DFT results

At the optB88-vdW level, F2 O1 Se1 (P1) shows an atomic volume of 16.4 A^3/atom. As measured, F2 O1 Se1 (Pca21) has a volume of 16.44 Å³/atom (diffraction).
At the r²SCAN level, hexagonal diamond Sn (P63/mmc) (biaxially strained by -1% in the (0001) plane) shows an out-of-plane strain normal to (0001) of 0.436 %.
According to GGA-PBEsol, In2 Mo1 Ti3 (P4/mmm) (remark: doubtful) has a Drude ħω_p (c-axis component) of 1.941 eV and a c-axis resistivity scaling figure of merit (ρ_0λ) of 24.70 10⁻¹⁶ Ω m².
According to HSE, C2 Ga1 Ge1 V4 (P-6m2) has a C33 of 323.4 GPa, a C44 of 175.9 GPa, a Poisson's ratio (Voigt–Reuss–Hill average) of 0.251, a longitudinal acoustic velocity (polycrystalline average) of 7.493 km s⁻¹, a transverse sound velocity v_t of the polycrystalline aggregate of 4.321 km s⁻¹ and a θ_D^el of 632.3 K.
According to r2SCAN+D3(BJ)-ATM, CdHgC4N4S4 (I-4) has a one-third of the trace of the high-frequency dielectric tensor of 3.424, a direction-averaged n(0) of 1.850 and an extraordinary minus ordinary refractive index of -0.208. Measurements on CdHgC4N4S4 (I-4) find a refractive index of 1.9636 (single crystal, at 656.3 nm, in the basal plane, 293 K).
According to r2SCAN+rVV10, Co1 La1 P1 (I41md) (remark: doubtful: a missing or small moment may come from starting with too little spin, or none) has a heat of formation of -1.00 eV atom⁻¹.
According to GGA-PBEsol, As1 Ni1 Sc1 (F-43m) (biaxially strained by -1% in the (001) plane) has an atomic volume of 15.7 A^3/atom.
According to GGA-PBEsol, Na2PbI4 (Cmmm) (+1.2% biaxial strain in the (001) plane) (remark: without LO-TO splitting) has a highest Γ-point phonon frequency of 155 1/cm.
According to AM05, L10 PtPd (P4/mmm) has an average DOS within approximately ±0.2 eV of the Fermi level of 1.809 states/eV per atom, a mean Fermi speed of 3.462 10⁵ m/s and a relative energy E_rel vs. the CuPt-type polymorph of 6.62 meV/atom.
At the r2SCAN+rVV10 level, O4 Sc4 Si1 Sn1 (Cmmm) shows a theoretical E_gap of 0.00 eV.
At the DFT-LDA level, As1 Cd1 Ga1 S1 (R3m) (biaxially strained by +2% in the (0001) plane) shows an atomic volume of 23.6 A^3/atom.
According to MS0, Ti2HfMo2 (R-3m) (on the lattice of Ti2TaMo2) has a theoretical E_gap of 0.00 eV.